DFT results

When the Cd-Y-Zn compound CdYZn4 (#191) is calculated with GGA-PBEsol (remark: without LO-TO splitting), the highest-frequency Γ mode without LO–TO splitting is 202 cm^-1.
When MnP-type platinum monosilicide (shear strain of +4.5% between the [010] and [100] directions) is calculated with HSE (remark: without LO-TO splitting), the highest-frequency Γ mode without LO–TO splitting is 422 cm^-1.
We ran Stillinger-Weber (force field) on the cadmium zinc sulfide Cd4ZnS5 (#119) (remark: without LO-TO splitting) and found that its highest-frequency Γ mode without LO–TO splitting is 437 cm^-1.
When Zn5Se4Te (#119) (+2% biaxial (100) strain at constant perpendicular cell length) is calculated with r²SCAN (remark: without LO-TO splitting), the highest-frequency Γ mode without LO–TO splitting is 225 cm^-1.
We ran GGA-PBEsol on rock-salt SrO (Fm-3m) (remark: without LO-TO splitting) and found that its highest-frequency Γ mode without LO–TO splitting is 205 cm^-1. In the lab, SrO (Fm-3m) shows a highest zone-centre phonon of 224 cm⁻¹.
When CdY2Ag (Fm-3m) is calculated with r²SCAN (remark: without LO-TO splitting), the highest-frequency Γ mode without LO–TO splitting is 145 cm^-1.
We ran PET-MAD-S 1.6 (machine-learned potential) on LaAlGa2 (P-3m1) (remark: without LO-TO splitting) and found that its highest-frequency Γ mode without LO–TO splitting is 274 cm^-1.
We ran SevenNet-0 (machine-learned potential) on the potassium lithium sulfide KLiS (#187) (remark: without LO-TO splitting) and found that its highest-frequency Γ mode without LO–TO splitting is 328 cm^-1.
When Ga3B4Sb7 (R3m) is calculated with PET-OMat-S (machine-learned potential) (remark: without LO-TO splitting), the highest-frequency Γ mode without LO–TO splitting is 551 cm^-1.
When Ga4AsSb3 (#25) is calculated with GGA-PBEsol (remark: without LO-TO splitting), the highest-frequency Γ mode without LO–TO splitting is 240 cm^-1.
We ran GGA-PBEsol on SrMgAu2Ga2 (P-3m1) (remark: without LO-TO splitting) and found that its highest-frequency Γ mode without LO–TO splitting is 228 cm^-1.
We ran SevenNet-l3i5 (machine-learned potential) on MgGa2O3Se (#1) (remark: without LO-TO splitting) and found that its highest-frequency Γ mode without LO–TO splitting is 593 cm^-1.